Calculated properties

[r2SCAN+rVV10] Re3Se4Cl (P-1), sheet, 2 layers (remark: doubtful: it includes the strain energy of another functional's geometry): cleavage energy Ecl = 0.37 J m-2
[HSE03] ordered Al0.25Ga0.75Sb0.5As0.5 (Fmm2, orthorhombic) (remark: doubtful: it includes the strain energy of another functional's geometry): energy relative to the composition-weighted average of Al2SbAs and Ga2SbAs in their P-4m2 forms = 1.901 meV/atom
[DFT-PBEsol] Ni2GaSb (Pmn21, orthorhombic), (100) surface plane, 5.5 Å thick: mean NN distance = 2.399 Å, distance between the top and bottom atomic planes of the slab = 4.066 Å, shortest interatomic distance = 2.355 Å
[DFT-PBEsol] dhcp palladium, (10-10) surface plane, 9.5 Å thick: surface formation energy = 1.79 J m-2; vs measured: Pd (fcc, Fm-3m): mean surface energy = 2.1 J/m²
[PBEsol+D3] ordered Mg0.5Zn0.5O (P3m1, trigonal), (11-20) surface plane, 4.9 Å thick: calculated minimum vertical band gap = 2.254 eV; vs measured: Mg0.5Zn0.5O (alloy, P63mc): band gap = 4.5 eV (film)
[RPBE+D3] wurtzite GaN (P63mc), (10-10) surface, 8.4 Å film (remark: doubtful: it includes the strain energy of another functional's geometry): surface formation energy = 1.75 J m-2
[DFT (LDA)] GaCCl (P-3m1, trigonal), 2D sheet, thickness 1 layer: D(E) averaged from about 0.2 eV below to about 0.2 eV above EF = 0.120 states/eV per atom
[vdW-DF2] NbWSSe3 (P3m1, trigonal), neutral Nb-on-W antisite defect, 24-atom supercell (remark: doubtful): D(E) averaged from about 0.4 eV below to about 0.4 eV above EF = 0.546 states/eV per atom
[DFT-PBEsol] ordered Cd0.5Mg0.25Zn0.25S0.75Te0.25 (Pm, monoclinic), In dopant on a Cd site (next to 3 S and 1 Te), on 1 of 8 sublattice sites: substitution energy = 1.07 eV
[PET-OMAD-S (machine-learned potential)] Mo6PtAl (Pm-3, cubic), Ga dopant on a Pt site, on 1 of 4 sublattice sites: substitution energy = 0.24 eV
[DFT (LDA)] HfSSe (P3m1, trigonal), neutral Hf vacancy, 27-atom cell, chemical potentials of the pure elements (remark: doubtful: it includes the strain energy of another functional's geometry): formation energy E_f = 7.02 eV
[B3LYP] ordered In0.5Ga0.5As0.5Sb0.5 (P3m1, trigonal), (11-20) surface plane, 8.6 Å thick: calculated minimum vertical band gap = 1.948 eV
[PBE0] Hg4ZnSe5 (Cm), neutral Se vacancy (site 3 of 5), 30-atom cell: calculated maximum gap around the Fermi energy = 1.167 eV, calculated E_gap (HOMO-LUMO) = 1.167 eV
[DFT-PBEsol] W2MoSi6 (Fmmm, orthorhombic), neutral interstitial C, 27-atom cell, chemical potentials of the pure elements (remark: doubtful: it includes the strain energy of another functional's geometry): formation energy E_f = 4.26 eV
[HSE03] MgZnHgTe3 (Imm2, orthorhombic), (100) surface plane, 11.2 Å thick: calculated minimum vertical band gap = 1.796 eV
[DFT-PBEsol] wurtzite boron phosphide, (10-10) surface plane, 11.0 Å thick: VBM depth below vacuum = 4.99 eV
[DFT-PBEsol] Ga3AlO6 (R3): GH = 107.0 GPa, E_Hill = 277.1 GPa, second-order elastic constant C11 = 402.7 GPa, second-order elastic constant C12 = 172.8 GPa, second-order elastic constant C13 = 127.9 GPa, second-order elastic constant C33 = 369.6 GPa
[DFT-r2SCAN] LaRhGe3 (I4mm, tetragonal), (100) surface plane, 8.8 Å thick: mean NN distance = 2.582 Å, distance between the top and bottom atomic planes of the slab = 6.882 Å, shortest interatomic distance = 2.361 Å
[PBE+D3(BJ)] zinc thiogallate (ZnGa2S4) (R-3m, rhombohedral), 2D sheet, 2 monolayers: mean NN distance = 2.284 Å, thickness between the outermost atoms = 21.13 Å, average interlayer distance d = 12.11 Å
[PET-OMAD-S (machine-learned potential)] YCI (C2/m, monoclinic) (remark: doubtful: it includes the strain energy of another functional's geometry): E_form = -0.99 eV/atom
[DFT-PBEsol] ordered CuGa0.5Al0.5O2 (Pnnm, orthorhombic), (001) surface plane, 7.3 Å thick: E_vac − E_CBM = 3.73 eV
[DFT-r2SCAN] NbTi3Si4 (Pmmm, orthorhombic), neutral Ti vacancy (next to 8 Si and 4 Ti), 32-atom cell, chemical potentials of the pure elements: formation energy E_f = 1.83 eV
[HSE06@PBE] sodium niobium oxide (NaNbO3), thin (10-11)-oriented layer, around 9 Å in thickness: calculated band gap = 5.74 eV
[r2SCAN+D3(BJ)] H5As2PO10 (P-1, triclinic): E_form = -1.35 eV/atom